DFT results

formula & symmetry & case & method & remark & result & experimental value \\
\hline
Mg$_{2}$Zn$_{2}$SeTe$_{3}$ & R3m, no. 160 & +2% axial strain along [11$\bar{2}$0] at fixed cross-section & PBEsol & - & min. optical phonon freq. at Γ (imag. as negative) 29.62 cm⁻¹ & - \\
K2NiF4-type Ca$_{2}$SiO$_{4}$ & I4/mmm, no. 139 & biaxially strained by +1% in the (100) plane & rigid-ion Morse (force field) & - & min. optical phonon freq. at Γ (imag. as negative) 181.8 cm⁻¹ & - \\
Al$_{3}$As$_{2}$Bi & Imm2, no. 44 & keeping the Al$_{3}$As$_{2}$Sb lattice & MACE-MPA-0+D3(BJ) (machine-learned potential) & - & min. optical phonon freq. at Γ (imag. as negative) 67.41 cm⁻¹ & - \\
AlAg$_{3}$B$_{8}$ & P6/mmm, no. 191 & - & PBEsol & - & min. optical phonon freq. at Γ (imag. as negative) -70.54 cm⁻¹ & - \\
In$_{2}$GeF$_{4}$ & I4/mmm, no. 139 & - & LDA & - & min. optical phonon freq. at Γ (imag. as negative) -52.16 cm⁻¹ & - \\
tetragonal WBaO$_{4}$ & - & sheared by +3.6% between the [110] and [001] axes & r2SCAN & - & min. optical phonon freq. at Γ (imag. as negative) 61.26 cm⁻¹ & - \\
hexagonal-diamond Ge & P63/mmc & +4.5% shear strain between [0001] and [11-20] & BEEF-vdW & - & min. optical phonon freq. at Γ (imag. as negative) 59.47 cm⁻¹ & - \\
Pb$_{3}$CdTe$_{4}$ & Pmm2, no. 25 & keeping the CdHg$_{3}$Te$_{4}$ lattice & r2SCAN & - & min. optical phonon freq. at Γ (imag. as negative) -39.78 cm⁻¹ & - \\
K2ThCu2S4 & C2/m & +0.5% biaxial strain in the (100) plane & PBEsol & - & min. optical phonon freq. at Γ (imag. as negative) 70.62 cm⁻¹ & - \\
Mg2HgZn2Se5 & R3m & - & PET-OMat-S (machine-learned potential) & - & min. optical phonon freq. at Γ (imag. as negative) 20.02 cm⁻¹; direction-averaged lattice contribution to the thermal conductivity at 300 K 2.427 W/m·K; lattice thermal conductivity κ$_{⊥}$ (normal to c) at 300 K 3.264 W/m·K; c-axis lattice thermal conductivity at 300 K 0.752 W/m·K; average κ$_{L}$ at 300 K (isotopically pure) 2.503 W/m·K & - \\
Nb$_{2}$TiCN$_{2}$ & P3m1, no. 156 & - & PBEsol & - & min. optical phonon freq. at Γ (imag. as negative) 140.6 cm⁻¹ & - \\
Ga$_{2}$Se$_{3}$ & I4$_{1}$md, no. 109 & under biaxial strain of +2.4% in the (001) plane, other dimensions fixed & PBEsol & - & min. optical phonon freq. at Γ (imag. as negative) 39.71 cm⁻¹; mean high-frequency relative permittivity 6.042; directionally averaged long-wavelength refractive index 2.458; birefringence (n$_{e}$ − n$_{o}$) -0.112 & unstrained Ga2Se3 (F-43m): refractive index = 2.7 (Wemple-DiDomenico fit to the index from reflectance below the gap); unstrained Ga2Se3 (phase not stated): electronic permittivity = 8.9 \\
AgCu$_{3}$YMg & R3m, no. 160 & - & HSE06 & - & min. optical phonon freq. at Γ (imag. as negative) 88.23 cm⁻¹ & - \\
Ga$_{3}$InAs$_{4}$ & Pmm2, no. 25 & under biaxial strain of +1% in the (010) plane, other dimensions fixed & PBEsol & - & min. optical phonon freq. at Γ (imag. as negative) 54.88 cm⁻¹ & - \\
rutile GeO$_{2}$ & - & - & r2SCAN & - & min. optical phonon freq. at Γ (imag. as negative) 166.5 cm⁻¹; mean high-frequency relative permittivity 4.008; directionally averaged long-wavelength refractive index 2.002; birefringence (n$_{e}$ − n$_{o}$) 0.081 & electronic permittivity = 4.4 (along c), refractive index = 2.05 (tetragonal, rutile); GeO2 (hexagonal, P3121): size of the birefringence = 0.04 \\
Ga$_{4}$HgAs$_{4}$Te & R3m, no. 160 & - & r2SCAN & - & min. optical phonon freq. at Γ (imag. as negative) 14.29 cm⁻¹ & - \\
VTaSi$_{2}$As$_{2}$ & P4mm, no. 99 & - & PET-OMAD-S (machine-learned potential) & - & min. optical phonon freq. at Γ (imag. as negative) 125.6 cm⁻¹ & - \\
Na$_{2}$SiSeO$_{6}$ & R3, no. 146 & - & r²SCAN+D3(BJ) & - & min. optical phonon freq. at Γ (imag. as negative) 211.5 cm⁻¹; mean high-frequency relative permittivity 3.049; directionally averaged long-wavelength refractive index 1.746; birefringence (n$_{e}$ − n$_{o}$) -0.201 & - \\
AcKTe$_{2}$ & P6$_{3}$/mmc, no. 194 & - & PBEsol & - & min. optical phonon freq. at Γ (imag. as negative) 22.19 cm⁻¹; mean high-frequency relative permittivity 6.005; directionally averaged long-wavelength refractive index 2.450; birefringence (n$_{e}$ − n$_{o}$) -0.294 & - \\
NbSi$_{2}$ & Cmcm, no. 63 & biaxially strained by -1.2% in the (001) plane & r2SCAN & - & min. optical phonon freq. at Γ (imag. as negative) 105.6 cm⁻¹ & - \\
KNa2BiBr6 & R3 & - & PBEsol & - & min. optical phonon freq. at Γ (imag. as negative) 39.86 cm⁻¹; mean high-frequency relative permittivity 3.444; directionally averaged long-wavelength refractive index 1.856; birefringence (n$_{e}$ − n$_{o}$) -0.007 & - \\
InIr$_{2}$Y$_{2}$ & Immm, no. 71 & biaxially strained by -3% in the (100) plane & PET-OMAD-S (machine-learned potential) & - & min. optical phonon freq. at Γ (imag. as negative) 83.81 cm⁻¹ & - \\
SnCu$_{2}$Au & P3m1, no. 156 & - & PBEsol & - & min. optical phonon freq. at Γ (imag. as negative) 40.52 cm⁻¹ & - \\
Al$_{5}$P$_{4}$As & Imm2, no. 44 & at 2 GPa & PBEsol & - & min. optical phonon freq. at Γ (imag. as negative) 84.54 cm⁻¹; direction-averaged lattice contribution to the thermal conductivity at 300 K 37.32 W/m·K; average κ$_{L}$ at 300 K (isotopically pure) 37.32 W/m·K & - \\
ZrNiGe & P4/nmm & - & PBEsol & - & min. optical phonon freq. at Γ (imag. as negative) 112.2 cm⁻¹; phonon contribution to the basal-plane electrical resistivity at 300 K 28.92 μΩ cm; phonon-limited electrical resistivity ρ$_{c}$ at 300 K 55.75 μΩ cm; electron-phonon coupling strength λ 0.214; electronic mean free path at T = 300 K 6.980 nm & - \\
Au$_{4}$Pd$_{2}$Ca & I4/mmm, no. 139 & - & PBEsol & - & min. optical phonon freq. at Γ (imag. as negative) 46.85 cm⁻¹; phonon contribution to the basal-plane electrical resistivity at 300 K 8.696 μΩ cm; phonon-limited electrical resistivity ρ$_{c}$ at 300 K 16.87 μΩ cm; electron-phonon coupling strength λ 0.167; electronic mean free path at T = 300 K 19.55 nm & - \\
ZrAl2 & P6/mmm & - & r2SCAN & - & min. optical phonon freq. at Γ (imag. as negative) 153.5 cm⁻¹ & - \\
NiCoIr$_{2}$ & C2/m, no. 12 & +0.75% axial strain in the [100] direction & PBEsol & - & min. optical phonon freq. at Γ (imag. as negative) 108.0 cm⁻¹ & - \\
AlNiCoNb & F$\bar{4}$3m, no. 216 & at 3 GPa & HSE06 & doubtful & min. optical phonon freq. at Γ (imag. as negative) 200.5 cm⁻¹ & - \\
Al$_{4}$P$_{2}$AsSb & Pmm2, no. 25 & - & PBEsol & - & min. optical phonon freq. at Γ (imag. as negative) 67.16 cm⁻¹ & - \\
Au$_{2}$GeSSe$_{2}$ & Cmc2$_{1}$, no. 36 & - & PBEsol & - & min. optical phonon freq. at Γ (imag. as negative) 26.87 cm⁻¹ & - \\
AlGaBa$_{2}$ & R3m, no. 160 & biaxially strained by +4.5% in the (0001) plane & PET-OMat-S (machine-learned potential) & - & min. optical phonon freq. at Γ (imag. as negative) 27.50 cm⁻¹ & - \\